alpha-tin(II) sulfide, biaxial ε∥ = -3%, (001) plane by SCAN+rVV10 → volume 24.3 Å³/atom; vs expt.: unstrained SnS (Pnma): volume 24.19 Å³/atom (diffraction)
CuGaCl4 [I-4] by LDA (remark: doubtful: it includes the strain energy of another functional's geometry) → energy of formation -1.05 eV/atom
Fr4BiAsP4 [Fmm2] by r2SCAN → energy of formation -0.47 eV/atom
intermetallic HfRhBi [F-43m, cubic] by LDA → elastic constant C44 58.10 GPa, Poisson's ratio (Hill average) 0.329, longitudinal speed of sound in a polycrystal 4.172 km/s, transverse speed of sound in a polycrystal 2.109 km/s, elastic Debye temperature 256.1 K
MgCdGe2P4 [I-4, tetragonal] by PET-OMat-S (machine-learned potential) → lowest optical phonon at the zone centre (negative if imaginary) 79.39 cm⁻¹
intermetallic SrCaPt2Ga [Imm2, orthorhombic], biaxial ε∥ = -0.5%, (010) plane by r2SCAN → longest distance from Ca to its first shell of neighbours 3.704 Å, strain normal to the (010) plane 0.334 %
BaCdS2 (barium cadmium sulfide) [R-3m, rhombohedral] by evGW0@r²SCAN → calculated band gap 4.16 eV
Ge3C [P-3m1, trigonal] by LDA → volume 16.9 Å³/atom
nitrogen [P4_2/mnm, tetragonal] by PBEsol+D3(BJ) → lowest optical phonon at the zone centre (negative if imaginary) 30.51 cm⁻¹
MgAg2GeS4 [I-42m, tetragonal] by PBEsol → calculated band gap 0.76 eV
CsSrCO3F [P-6m2, hexagonal], biaxial ε∥ = -0.75%, (11-20) plane by GAM → mean electronic relative permittivity 2.514, long-wavelength refractive index (mean over directions) 1.585
thorium nitride fluoride [R-3m, rhombohedral], biaxial ε∥ = +2.25%, (0001) plane by optPBE-vdW → energy relative to the unstrained cell 11.84 meV/atom, mean in-plane stress, positive in tension 5.258 GPa